DFT results

Task: estimate the DFT (PBE) result for Sc2PBr2Cl (Pmmm, no. 47).
Answer: bulk modulus B 57 GPa

Task: estimate the MACE-MPA-0 (machine-learned potential) result for InGa2AlO6 (R3).
Answer: bulk modulus B 186 GPa

Q: What does r2SCAN meta-GGA give for TiPN3 (Amm2, no. 38)?
A: The bulk modulus B is 190 GPa.

Q: What does DFT (PBE) give for CdZn2SSe2 (Cm, no. 8)?
A: The bulk modulus B is 56 GPa.

Task: estimate the PET-OMat-S (machine-learned potential) result for ZrWTe8 (P422, no. 89).
Answer: bulk modulus B 25 GPa

Task: estimate the DFT (PBEsol) result for Mg2Zn2SiGeS8 (C2/m, no. 12).
Answer: bulk modulus B 77 GPa

Task: estimate the PET-OMAD-S (machine-learned potential) result for ordered Sn0.25Ge0.125Si0.625 (P1, no. 1).
Answer: bulk modulus B 68 GPa

Q: What does DFT (PBE) give for HgTiN2 (P3m1)?
A: The bulk modulus B is 125 GPa.

Task: estimate the PET-MAD-S 1.6+D3(BJ) (machine-learned potential) result for ordered TiBr1.5Cl2.5 (P1, no. 1).
Answer: bulk modulus B 13 GPa

Q: What does SevenNet-0+D3(BJ) (machine-learned potential) give for Ga2Al2SiO8 (Cm, no. 8)?
A: The bulk modulus B is 170 GPa.

Task: estimate the DFT (PBEsol) result for ScInO3 (R-3, no. 148).
Answer: bulk modulus B 178 GPa

Task: estimate the DFT (PBEsol) result for Li2O (Fm-3m).
Answer: bulk modulus B 85 GPa
In experiments on it, the bulk modulus is 75 GPa (antifluorite (alpha), powder XRD under pressure).

Q: What does r2SCAN meta-GGA give for half-Heusler ScPdSb?
A: The bulk modulus B is 109 GPa.

Q: What does PET-OMat-S+D3(BJ) (machine-learned potential) give for ordered GaTe0.5Se0.5 (P6_3mc, no. 186)?
A: The bulk modulus B is 28 GPa.

Q: What does PET-MAD-S 1.6 (machine-learned potential) give for Zn2C (P42/mnm)?
A: The bulk modulus B is 132 GPa.

Q: What does DFT (PBE) give for HgZn4Se4Te (Imm2, no. 44)?
A: The bulk modulus B is 50 GPa.

Task: estimate the PET-MAD-S 1.6 (machine-learned potential) result for HfZr3Au6In6 (I-42m).
Answer: bulk modulus B 100 GPa

Q: What does PET-OMat-S (machine-learned potential) give for Hf2TiCN2 (Imm2, no. 44)?
A: The bulk modulus B is 245 GPa.

Task: estimate the DFT-LDA result for Ga4As3P (P-43m).
Answer: bulk modulus B 77 GPa

Q: What does SevenNet-l3i5 (machine-learned potential) give for GaAlAsP (I2_12_12_1, no. 24)?
A: The bulk modulus B is 73 GPa.

Q: What does SevenNet-0 (machine-learned potential) give for In2AlAs2Sb (Imm2, no. 44)?
A: The bulk modulus B is 46 GPa.

Task: estimate the DFT (PBE) result for KAgIn2Se2 (P-3m1, no. 164).
Answer: bulk modulus B 34 GPa

Task: estimate the DFT (PBE) result for Y2ScInN4 (Cm, no. 8).
Answer: bulk modulus B 160 GPa

Q: What does DFT (PBE) give for WIrO4 (Cmmm)?
A: The bulk modulus B is 263 GPa.